DFT results

* Zr₉C (zirconium carbide) in P3̄m1: r²SCAN cell volume per atom 21.7 Å³/atom
* Zn₃As₂ (zinc arsenide) in Cmcm, spin polarization neglected: r2SCAN+rVV10 cell volume per atom 20.2 Å³/atom [lab value: Zn3As2 (Pn-3m): volume 19.61 Å³/atom (diffraction)]
* Cr₃Ni₃C (chromium nickel carbide) in Fd3̄m: r²SCAN cell volume per atom 10.9 Å³/atom
* CrCo6Ga in Fm-3m: r²SCAN cell volume per atom 11.3 Å³/atom